DFT results

tetragonal trilead tetraoxide, Rh incorporated on the Pb sublattice (6-fold site), 1 in 12
functional: hybrid DFT (HSE06)
remark: doubtful
calculated maximum gap around the Fermi energy: 1.212 eV
experiment: undoped Pb3O4 (red lead, P42/mbc): band gap = 2.14 eV

SrSnGe (P3m1, No. 156), Bi incorporated on the Sn sublattice, 1 in 9
functional: hybrid DFT (HSE06)
calculated energy gap between occupied and unoccupied states: 0.000 eV

Ba₂SrCaSe₃S (Pm, No. 6)
functional: DFT-PBEsol
remark: doubtful
CBM effective mass: 0.40 m0

TiTa₈ (I4/mmm, No. 139)
functional: PET-MAD-S 1.6 (machine-learned potential)
volume per atom: 18 Å^3/atom

Y₃ZnAg₂ (P3̄m1, No. 164)
functional: SCAN
remark: doubtful: it includes the strain energy of another functional's geometry
enthalpy of formation: -0.4 eV per atom

MgZn2-type BaMg₂, neutral Mg vacancy (12-fold site), 36-atom cell
functional: SCAN
N(E) within ~0.4 eV of EF: 0.793 states/eV per atom

La₂Au₃GaAl₄ (P4̄m2, No. 115), Sn incorporated on the Al sublattice (site 2 of 3), 25% Sn
functional: DFT (LDA)
N(E) within ~0.4 eV of EF: 0.371 states/eV per atom

Sc₂SbSe(112̄0) slab (P6̄m2, No. 187), 7.9 Å film
functional: DFT (LDA)
remark: doubtful: it includes the strain energy of another functional's geometry
surface energy: 1.1 J/m²

monoclinic Ga2S3 (Cc)
functional: DFT-PBEsol
enthalpy of formation: -0.7 eV per atom
experiment: formation enthalpy = -516 kJ/mol (298 K, thermochemical tables)

SrMgIrO₆(112̄0) slab (P312, No. 149), 7.8 Å film
functional: hybrid DFT (HSE06)
WF: 5.7 eV

Ti2Ge (P31m)
functional: r2SCAN+SOC
N(E) within ~0.4 eV of EF: 0.641 states/eV per atom

CuAgB₂F₁₀ (P4, No. 75)
functional: DFT-PBEsol
N(E) within ~0.4 eV of EF: 0.332 states/eV per atom
spin polarization near EF: -51.20 %
largest single-site spin moment (m_max): 0.719 μ_B